Computed values

We ran optB88-vdW on InPt2ScSr (I-4m2, no. 119) and found that its N(E) within ~0.4 eV of E_F is 0.668 states/eV per atom.
When a B atom occupying a C lattice site (next to 3 Hf and 3 W) in WNb2Hf2C5 (R3m, no. 160) (substituted fraction x = 1/20) is calculated with r2SCAN meta-GGA, the lattice constant a is 3.199 Å, the c is 39.12 Å, the average of the 6 shortest interatomic distances from the doping site is 2.300 Å and the volume change per atom is 0.475 %.
When In substituting for Mg (next to 2 Ag, 6 Au and 6 Mg) in Mg3Au2Ag2 (C2/m) (1 in 12) is calculated with r2SCAN meta-GGA, the substitution energy E_sub is 0.57 eV.
We ran r2SCAN meta-GGA on NiIr2O6 (001) (P42/mnm, no. 136) (thickness t = 18.5 Å) and found that its N(E) within ~0.2 eV of E_F is 0.345 states/eV per atom, its spin polarization near the Fermi level is 30.11 % and its maximum site-projected spin moment is 1.543 μ_B.
We ran DFT-LDA on SnMgN2 (100) (Pna21, no. 33) (thickness t = 8.9 Å) and found that its VBM depth below vacuum is 4.79 eV.
In the lab, C (Fd-3m) shows a band gap of 5.45 eV (diamond, 298 K). When diamond (C) is calculated with LAK, the calculated band-gap energy is 4.70 eV.
When a Sc atom occupying a Ti lattice site in PtCoMnTi (F-43m, no. 216) (substituted fraction x = 1/8) is calculated with optPBE-vdW, the N(E) within ~0.4 eV of E_F is 0.884 states/eV per atom, the spin polarization near the Fermi level is -13.16 %, the total magnetization of the cell is 41.88 μ_B and the maximum site-projected spin moment is 3.534 μ_B.
When a (101)-oriented slab of CdO (~10 Å thick, outermost Cd replaced by Mg) is calculated with HSE06 hybrid DFT, the VBM depth below vacuum is 6.22 eV.
When In3B2PAs4 (Imm2, no. 44) is calculated with PET-OMat-S (machine-learned potential), the cell volume per atom is 21.9 A^3/atom.
We ran evGW0@PBEsol on MgZnS2 (P3m1) and found that its calculated band-gap energy is 4.11 eV.
When Rb2NaScBr6 (I4/m) is calculated with revM06, the calculated maximum bandgap in the neighbourhood of the Fermi energy is 6.545 eV and the calculated occupied-unoccupied gap is 6.545 eV.
When an ultrathin sheet of W2TaS4Se2 (Cm, no. 8) (thickness of 2 layers) is calculated with rVV10 (remark: doubtful), the work function φ is 5.45 eV.
When the (100) surface of CuNb2O6 (P-1) (3.6 Å film) is calculated with HSE06 hybrid DFT (remark: not the ground state), the nearest-neighbor distance averaged over all atoms is 1.838 Å, the height difference between the highest and lowest nuclei in the film is 2.429 Å and the minimum nearest-neighbour distance is 1.786 Å.
When the (100) surface of AgSn (I4/m) (10.6 Å film) is calculated with DFT (PBEsol), the specific surface energy is 0.69 J m-2.
Experimentally, Bi0.5Na0.5TiO3 (rhombohedral perovskite, R3c) has a band gap of 3.07 eV (powder, UV-vis absorption). We ran vdW-DF2 on Ti2BiNaO6 (P4mm, no. 99) and found that its calculated maximum bandgap in the neighbourhood of the Fermi energy is 2.273 eV and its calculated occupied-unoccupied gap is 2.273 eV.
When a neutral As monovacancy in RuMgAs (Pnma, no. 62) (supercell size: 24 atoms, reference: pure elements) is calculated with HSE06 hybrid DFT (remark: doubtful: it includes the strain energy of another functional's geometry), the E_f is 3.01 eV.
When Ni2CuCo3W2 (C2, no. 5) is calculated with EAM (force field), the highest Gamma-point phonon wavenumber of the calculated cell is 350.9 1/cm and the ΔH_mix relative to W2Co3Ni3 (R32) and W2Co3Cu3 (R32) is -1.029 meV/atom.
We ran DFT (PBEsol) on B substituting for Be in BeCN2 (I-42d) (1 in 12) and found that its substitution energy E_sub is 3.35 eV.
When Sn4Rh6La (P-6m2, no. 187) is calculated with PET-OMAD-S (machine-learned potential), the B_0 is 157 GPa.
We ran SCAN+rVV10 on Cu2Ag3LiP2S8 (C2, no. 5) and found that its calculated band-gap energy is 1.74 eV.
We ran vdW-DF2 on spinel MnO2 (001) (thickness t = 6.0 Å) (remark: not the ground state; doubtful: it includes the strain energy of another functional's geometry) and found that its specific surface energy is 1.02 J m-2.
We ran OFR2 on a Sn atom occupying a Si lattice site in ordered ZnGe0.5Si0.5P2 (I-4, no. 82) (substituted fraction x = 1/4) and found that its calculated maximum bandgap in the neighbourhood of the Fermi energy is 1.290 eV and its calculated occupied-unoccupied gap is 1.290 eV.
When the (100) surface of Ca2CdBi2 (Cmc21) (9.5 Å film) is calculated with r2SCAN meta-GGA, the conduction band minimum below the vacuum level is 3.46 eV.
When LiTlCl4 (C2/m) is calculated with HISS, the calculated band-gap energy is 3.91 eV.